## ScPd₆As in P4/mmm
r2SCAN results
volume: 15.4 Å³/atom

## RbTlMoBr6 in P-31c
r2SCAN+U+rVV10 results
volume: 36.3 Å³/atom

## BaSr₂ZrO₅ in Immm
r2SCAN results
volume: 16.6 Å³/atom

## RbNaV₂O₆ in C2/c
r2SCAN results
volume: 15.6 Å³/atom

## CaY3Mg4 in P4/mmm
r2SCAN results
volume: 28.5 Å³/atom

## BaCuO2 in R-3m
r2SCAN results
volume: 22.0 Å³/atom

## AgPdSe₂ in R3m
r2SCAN results
volume: 21.6 Å³/atom

## Eu₃MoO₆ in R3̄
r2SCAN results
volume: 15.1 Å³/atom

## Rb3CaNi2F9 in P-3m1
r2SCAN+U results
volume: 14.7 Å³/atom

## AgPu2O8 in C2/m
r2SCAN results
volume: 14.7 Å³/atom

## Hf₂FeAs₂ in P6₃/mmc
r2SCAN results
volume: 17.1 Å³/atom

## Sr₂Rh₃PtBi₄ in P4̄m2
r2SCAN+rVV10 results
volume: 24.1 Å³/atom

## ZrNb₂Mo₂ in Cmcm
r2SCAN results
volume: 17.8 Å³/atom

## Rb₂NaAsBr₆ in P2₁/c
r2SCAN+rVV10 results
volume: 31.9 Å³/atom

## CuCm₂O₄ in I4/mmm
r2SCAN results
volume: 13.3 Å³/atom

## Cs₂CuAs in Cmcm
r2SCAN+rVV10 results
volume: 33.7 Å³/atom

## YRh₂Ga in P4/mmm
r2SCAN results
volume: 16.4 Å³/atom

## C8H14ClN3O4S in P21
r2SCAN+rVV10 results
volume: 9.4 Å³/atom

## Ca₆Bi₂ON in Fm3̄m
r2SCAN results
volume: 23.0 Å³/atom

## HfMoGe in Pnma
r2SCAN results
volume: 17.1 Å³/atom

## DyPaS4 in P2/m
r2SCAN+rVV10 results
volume: 26.6 Å³/atom

## Pt2Ag2B in P4/mbm
r2SCAN results
volume: 15.3 Å³/atom

## AgCoIrO₆ in P3̄1c
r2SCAN+U results
volume: 10.9 Å³/atom

## Hf₂Zr₆Fe in P6̄2m
r2SCAN results
volume: 21.8 Å³/atom

## MgHfZrAg in P4mm
r2SCAN results
volume: 21.0 Å³/atom

## RbSrRu₂O₈ in C2/m
r2SCAN results
volume: 18.7 Å³/atom

## Zr2TiAg2 in Cmmm
r2SCAN results
volume: 20.2 Å³/atom

## SrHg₂O₂Cl₂ in P2₁/c
r2SCAN results
volume: 20.6 Å³/atom

## CaNiZn in Pnma
r2SCAN results
volume: 18.2 Å³/atom

## HfTaCr₄ in F4̄3m
r2SCAN results
volume: 14.1 Å³/atom

## CaCuF₄ in Pnc2
r2SCAN+U results
volume: 12.5 Å³/atom
experiment: CaCuF4 (I4/mcm): volume 12.43 Å³/atom (diffraction)

## Sc₂Pd₅Al in Pbam
r2SCAN results
volume: 15.8 Å³/atom